Computed values

## Y10Sn3As3 (#189), neutral oxygen at an interstitial site (O_i), 32-atom supercell, elemental reference states
HSE results
remark: doubtful: it includes the strain energy of another functional's geometry
formation energy: -5.4 eV

## YScGa6Al4N12 (#5)
HSE results
median energy of the optical transitions: 8.401 eV

## chalcopyrite MgSiAs2, tin substitutional on arsenic (Sn_As), 5% Sn doping
WC results
remark: doubtful
theoretical widest gap near the Fermi level: 0.576 eV
experimental value: undoped MgSiAs2 (I-42d): band gap = 1.83 eV

## ordered Mg0.5Cd0.5S(010) surface (#8), 6.1 Å thick film
r²SCAN results
ionization potential: 6.3 eV

## Y2Ir3Zn (R-3m), Rh substituting for Ir, 1 in 12
r²SCAN results
substitution energy: 0.0 eV

## LiZnCl3 (#12), freestanding sheet, 1-layer-thick film
optPBE-vdW results
remark: doubtful: it includes the strain energy of another functional's geometry
formation energy: -1.6 eV/atom

## Y2Ir4CuP3 (#115)
HSE results
density of states within about 0.4 eV of the Fermi level: 0.221 states/eV per atom

## Mg4IrZn (#140)
TM results
density of states within about 0.4 eV of the Fermi level: 0.408 states/eV per atom